Computed values

Task: estimate the DFT-HSE06 result for the silver palladium telluride AgPdTe2 (space group Pmma).
Answer: calculated band gap with spin-orbit coupling 0.00 eV

Task: estimate the r2SCAN+rVV10 result for PtAu2Bi6 intermetallic (space group P-31m).
Answer: calculated band gap with spin-orbit coupling 0.00 eV

Task: estimate the DFT-r2SCAN result for Sc4CoNi2Ir intermetallic (space group R-3m).
Answer: calculated band gap with spin-orbit coupling 0.00 eV

Q: What does DFT-HSE06 give for PtTe2 (space group Pnma)?
A: The calculated band gap with spin-orbit coupling is 0.00 eV.
As measured, PtTe2 (1T monolayer, P-3m1) has a band gap of 0.51 eV (monolayer, film, scanning tunneling spectroscopy).